HISS run on SrIr4Ga2Ge4 (001) [I-42m, #121], 13.4 Å film finished: calculated band gap = 0.00 eV
HSE03 run on Hf3Sb [I-4, #82] finished: calculated band gap = 0.00 eV
HSE06 run on Mg4IrPdIn2 (11-20) [P-6m2, #187], 11.5 Å film finished: calculated band gap = 0.00 eV
HISS run on SrLa2S2F4 [I4/mmm], (100) surface, 6.0 Å film finished: calculated band gap = 2.68 eV
mTASK run on CdCl2-type cobalt(II) chloride [R-3m, #166], two-dimensional crystal, 2 layers finished: calculated band gap = 2.48 eV; vs expt.: CoCl2 (R-3m): band gap = 3.9 eV (film, 1 layer, scanning tunnelling spectroscopy at low temperature)
HSEsol run on Sr2Ni2As2N [C2/m], (010) surface, 4.0 Å film finished: calculated band gap = 0.00 eV
HSE06 run on Mg8SeTe7 [Pmm2, #25] finished: calculated band gap = 3.05 eV
PBEsol run on SrRuGe3 [I4mm] finished: calculated band gap = 0.00 eV
HSE06 run on Y4CN (110) [Imma, #74], 10.0 Å film finished: calculated band gap = 0.00 eV
HSE12s run on Co2GaGe (110) [Fm-3m, #225], 4.0 Å film finished: calculated band gap = 0.00 eV
HSE06 run on Ca5PdAu4, (110) film, about 8 Å thick, with Cu for the outermost Au finished: calculated band gap = 0.00 eV
HSE12s run on TiCu2F8 [P-3m1, #164] finished: calculated band gap = 5.94 eV
HSE06 run on Co3Cu, (11-20) thin film, about 7 Å thick ({110} on the underlying cubic axes), with Pd for the outermost Cu finished: calculated band gap = 0.00 eV
WC run on thallium(I) fluoride (TlF) [Pmmn, #59] finished: calculated band gap = 3.06 eV
LDA (VWN) run on ScAu2Si [Cmcm, #63] finished: calculated band gap = 0.00 eV
HSE06 run on CaPb3Cu4As4F4 [I4mm, #107] finished: calculated band gap = 0.00 eV